{"compound": "Pb3Mg2S5", "space_group": "R-3m, #166", "system": "uniaxially strained by -1% along [1-100]", "method": "DFT-r2SCAN", "unit-cell parameter a [Å]": 3.953, "cell length c [Å]": 50.34, "crystal density [g cm⁻³]": 6.035, "mean nearest-neighbour distance [Å]": 2.797, "d_min(S–first shell) [Å]": 2.659, "maximum first-shell S–neighbour separation r_max [Å]": 2.969}
{"compound": "Al3InPSb3", "space_group": "R3m, #160", "system": "-3% [11-20] uniaxial strain, lateral dimensions fixed", "method": "DFT-PBEsol", "ΔE vs. the undeformed cell [meV atom⁻¹]": 8.346, "uniaxial tensile stress (negative in compression) [GPa]": -3.239}
{"compound": "VMo3", "space_group": "P4/mmm", "method": "BLYP", "density of states within about 0.2 eV of the Fermi energy [states/eV per atom]": 0.566, "⟨v_F⟩ [10⁵ m/s]": 6.280}
{"compound": "Sn8AuAg", "space_group": "C222, #21", "system": "+2% (100) biaxial strain", "method": "optB88-vdW", "average volume per atom [Å3/atom]": 27}
{"compound": "TiNi5", "space_group": "Cmmm", "method": "PET-OMat-S (machine-learned potential)", "E_form [eV/atom]": -0.3}
{"compound": "CuNa2CsO2", "space_group": "I4/mmm, #139", "method": "PET-MAD-S 1.6+D3(BJ) (machine-learned potential)", "incompressibility [GPa]": 42}
{"compound": "Sn2Ti", "space_group": "I4/mcm, #140", "method": "PET-OMat-S (machine-learned potential)", "average volume per atom [Å3/atom]": 23}
{"compound": "BaAu", "space_group": "P63/mmc", "method": "DFT (LDA)", "E_form [eV/atom]": -0.6}
{"compound": "Pb2VCl6", "space_group": "C2/m, #12", "method": "rVV10", "average volume per atom [Å3/atom]": 26}
{"compound": "ZrV2Ru3", "space_group": "P4/mmm", "method": "DFT-PBEsol", "density of states within about 0.2 eV of the Fermi energy [states/eV per atom]": 0.937, "G_Hill [GPa]": 77.64, "Hill Young's modulus E_H [GPa]": 209.5, "elastic constant C11 [GPa]": 389.6, "elastic constant C12 [GPa]": 145.8, "elastic constant C13 [GPa]": 173.1}
{"compound": "Pd2Ti2GeSi", "space_group": "R3m, #160", "method": "DFT-r2SCAN", "calculated direct gap E_g,dir [eV]": 1.333}
{"compound": "Nb2TaTi", "space_group": "Pmmm, #47", "method": "DFT-PBEsol", "Poisson's ratio (Hill)": 0.384, "polycrystalline longitudinal elastic wave velocity v_l [km s⁻¹]": 4.784, "S-wave velocity of the polycrystalline material [km s⁻¹]": 2.079, "Debye temperature from elastic constants [K]": 270.7}
{"compound": "La4Ba2SO7", "space_group": "R3m, #160", "system": "+4.5% (0001) biaxial strain", "method": "r²SCAN+SOC", "ΔE vs. the undeformed cell [meV atom⁻¹]": 38.26, "⟨σ_∥⟩ (tension positive) [GPa]": 5.979}
{"compound": "TlGeGaF6", "space_group": "P3", "method": "DFT-PBEsol", "electron effective mass m* [mₑ]": 0.95}
{"compound": "RbLiCl2", "space_group": "P4/nmm", "system": "+2.4% uniaxial strain along [001], other dimensions held", "method": "DD-r²SCANH+SOC", "calculated direct gap E_g,dir [eV]": 8.608}
{"compound": "GaPdZr", "space_group": "P-6m2, #187", "method": "DFT-PBEsol", "⟨v_F⟩ [10⁵ m/s]": 4.704, "G_Hill [GPa]": 57.30, "Hill Young's modulus E_H [GPa]": 151.6, "elastic constant C11 [GPa]": 270.4, "elastic constant C12 [GPa]": 122.0, "elastic constant C13 [GPa]": 98.99}
{"compound": "Sr2GeO4", "space_group": "P21/m, #11", "system": "at 2 gigapascals", "method": "HSE06+BSE", "589 nm refractive index with excitonic contributions included": 1.888}
{"compound": "Sr2TeBr2", "space_group": "R-3m, #166", "system": "uniaxially strained by +2.25% along [0001]", "method": "MACE-MPA-0+D3(BJ) (machine-learned potential)", "ΔE vs. the undeformed cell [meV atom⁻¹]": 0.417, "uniaxial tensile stress (negative in compression) [GPa]": 0.152}
{"compound": "PbO", "space_group": "Fm-3m, #225", "method": "HISS+SOC", "average volume per atom [Å3/atom]": 17, "lab value": "PbO (P4/nmm): volume = 19.64 Å³/atom (2 K, diffraction)"}
{"compound": "ordered Cs0.5Rb0.5Br", "space_group": "P4/mmm, #123", "method": "DFT (LDA)", "E_form [eV/atom]": -2.2}
{"compound": "Fe2Mn4GeSi", "space_group": "P-4m2, #115", "system": "at 8 gigapascals", "method": "DFT-HSE06", "remark": "doubtful: the run may have ended in a false, metastable or unconverged electronic or spin state", "magnetization M [μB/atom]": 2.6}
{"compound": "CuIrRu", "space_group": "P4/nmm, #129", "method": "OFR2", "remark": "doubtful: it includes the strain energy of another functional's geometry", "E_form [eV/atom]": 0.0}
{"compound": "RhBaSbO6", "space_group": "P312, #149", "method": "optPBE-vdW", "incompressibility [GPa]": 86}
{"compound": "AgBaSi", "space_group": "P63/mmc, #194", "method": "DFT-r2SCAN", "c-axis resistivity–mean free path product [10⁻¹⁶ Ω m²]": 52.44}
{"compound": "alpha-VBiPbO5", "system": "at 5 gigapascals", "method": "DFT-PBEsol", "remark": "without LO-TO splitting", "highest optical phonon frequency at Γ [1/cm]": 855}
{"compound": "NaMg2GaO4", "space_group": "I-42m", "method": "DFT-HSE06", "E_form [eV/atom]": -2.3}
{"compound": "Pd2ScYMg", "space_group": "I-4m2, #119", "method": "DFT-HSE06", "density of states within about 0.2 eV of the Fermi energy [states/eV per atom]": 0.589}
{"compound": "CaBeSSe", "space_group": "P3m1, #156", "method": "MACE-MPA-0 (machine-learned potential)", "wavenumber of the lowest-lying optical phonon at the Brillouin zone centre (negative if imaginary) [1/cm]": 68.52}
{"compound": "TiMnRhGe", "space_group": "F-43m", "system": "+0.8% biaxial strain in the (001) plane", "method": "DFT-PBEsol", "average volume per atom [Å3/atom]": 13}
{"compound": "D019 Fe3Ga", "space_group": "P63/mmc", "method": "PET-OMat-S (machine-learned potential)", "average volume per atom [Å3/atom]": 12, "lab value": "Fe3Ga (Pm-3m): volume = 12.45 Å³/atom (diffraction)"}
{"compound": "Co2CaO6", "space_group": "P-31m, #162", "system": "uniaxially strained by +1.5% along [11-20]", "method": "DFT-HSE06", "magnetization M [μB/atom]": 0.4}
{"compound": "N3SO2F", "space_group": "Cc, #9", "system": "at 0.5 gigapascals", "method": "r²SCAN+D3(BJ)", "remark": "doubtful: two programs disagree under rVV10", "unit-cell parameter a [Å]": 6.826, "lattice constant b [Å]": 13.19, "ΔV/V_0 [%]": -3.852, "lab value": "N3SO2F (Cc): a = 7.002, b = 13.512, c = 5.017 Å (150 K, X-ray diffraction, on the paper's own axes)"}